Simulation summary

| Compound | Symmetry | Case | Functional | Calculated band gap [eV] | measured |
|---|---|---|---|---|---|
| HgMoO4 | C2/c | -1.2% biaxial strain in the (100) plane | GGA-PBEsol | 2.08 | - |
| wurtzite zinc sulfide | - | uniaxial [112̄0] strain of +2.4%, laterally clamped | WC | 1.92 | unstrained ZnS (P63mc): band gap 3.87 eV |
| ZrTiNiSi3 | Amm2 | - | DFT-LDA | 0.00 | - |
| As1 Au2 O8 P1 | C2, No. 5 | - | HSE | 3.60 | - |
| ordered Mg₀.₅Zn₀.₅S | R3m, No. 160 | - | r²SCAN | 3.04 | - |
| ordered TiNiGe₀.₅Si₀.₅ | R3m, No. 160 | in the Ti₂Pt₂GeSi lattice | DFT-LDA | 0.59 | - |
| Ca1 Mg1 Te2 | R3̄m, No. 166 | - | r2SCAN0 | 3.36 | - |
| ordered Si₀.₅Sn₀.₅ | Imm2, No. 44 | -1.5% axial strain in the [001] direction | GGA-PBEsol | 0.00 | - |
| Pd1 Pt1 Rh1 Y1 | Pmmm, No. 47 | in the ScRhPtPd lattice | optB88-vdW | 0.00 | - |
| Al6 Cd1 W3 Zn2 | Fmmm, No. 69 | - | HSE12 | 0.00 | - |
| Cd3 S4 Sn1 | I4̄2m, No. 121 | in the Cd₃SnSe₄ lattice | mBEEF | 1.60 | - |
| lithium niobite (LiNbO₂) | P6₃/mmc, No. 194 | +2% axial strain in the [112̄0] direction | r²SCAN | 1.61 | - |